Calculated properties

## Mg7CrTa16O48 (Fmmm)
PBEsol results
density: 7.88 g/cm3
energy above the convex hull of competing phases: 11 meV/atom
DOS(E_F): 0.13 per eV per atom

## Bi11In20AlSe48 (F222)
HSEsol results
mean atomic volume: 28 Å^3/atom

## VW4Mo4(133) surface (Fmmm)
r2SCAN results
specific surface energy: 3.3 J m⁻²

## SnHPO4 (P21/c)
r2SCAN+rVV10 results
mean atomic volume: 13 Å^3/atom
measured: volume = 12.88 Å³/atom (diffraction)

## Fe6AlSn (P4/mmm)
r2SCAN results
formation energy from the elements: 0.0 eV per atom

## TlVO3 (Pbcm)
r2SCAN results
computed band gap: 3.1 eV

## CuPSe (Pnma)
r2SCAN, for its lowest face results
γ_s: 0.35 J m⁻²
Φ: 5.31 eV

## MgCoO3 (Cmcm)
r2SCAN results
computed minimum direct band gap: 0.26 eV

## ZnSb2O4 (P42/mbc)
HSE06 results
computed band gap: 3.6 eV

## Ca2Hf7O16 (R-3)
HSE06 results
computed band gap: 6.0 eV

## Pd
PBEsol results
formation energy from the elements: 0.0 eV per atom

## PbPd3P16F48 (I-4m2)
r2SCAN+rVV10 results
remark: the magnetic order is undecided
magnetization M: 0.0 μB per atom

## Tl2BeSiTe4 (I-42m)
r2SCAN results
magnetization M: 0.0 μB per atom

## CuIn31P32 (P-43m)
r2SCAN+rVV10 results
elastic shear modulus: 26 GPa
E: 69 GPa

## ZnAlPS (R3m), Mg_Al
the study of a defect (r2SCAN, against HSE06's band edges, with one trapped carrier's self-interaction removed) results
defect formation energy at mid-gap under the most favorable growth conditions: 1.08 eV

## ordered CuGa0.5Al0.5Te2 (I-4)
HSE06 results
computed minimum direct band gap: 1.65 eV
computed SOC-corrected band gap: 1.34 eV
measured: CuGa0.5Al0.5Te2 (alloy, I-42d): band gap = 1.65 eV (film, optical absorption)

## Mg3Cu2Si2 (Pbcm)
r2SCAN results
magnetization M: 0.0 μB per atom

## Mn2FeSi (F-43m)
r2SCAN results
formation energy from the elements: -0.2 eV per atom

## Cu2MoO4(SeO3) (P21/c)
r2SCAN+U+rVV10 results
mean atomic volume: 13 Å^3/atom
measured: volume = 13.56 Å³/atom (293 K, diffraction)

## CsCr5S8 (C2/m)
HSE06 results
computed band gap: 2.1 eV

## As2S3 (P21/c), start: r²SCAN, carriers: holes
G0W0@r2SCAN results
single-shot GW effective mass of holes in the lightest direction: 0.39 m_e
hole mass m_h at the G_0W_0 level (max. over directions): 6.23 m_e
assured hole density-of-states effective mass (G0W0): 1.77 m_e
G₀W₀ valence-band complexity factor: 3.0
assured hole Fermi-surface complexity factor N_v*K* at the G₀W₀ level: 3.0

## Ti2CSb (P63/mmc)
r2SCAN results
formation energy from the elements: -0.8 eV per atom

## Pd4ZnIn3 (P4/mmm)
r2SCAN results
magnetization M: 0.0 μB per atom

## La6CoSn2 (Amm2)
r2SCAN results
highest magnetic moment on any atom: 1.57 μB
spontaneous magnetization: 0.00 T
magnitude of the spin polarization at the Fermi level: 0.00 %
ferromagnetic stabilization energy relative to the lowest competing magnetic order: -7 meV per magnetic atom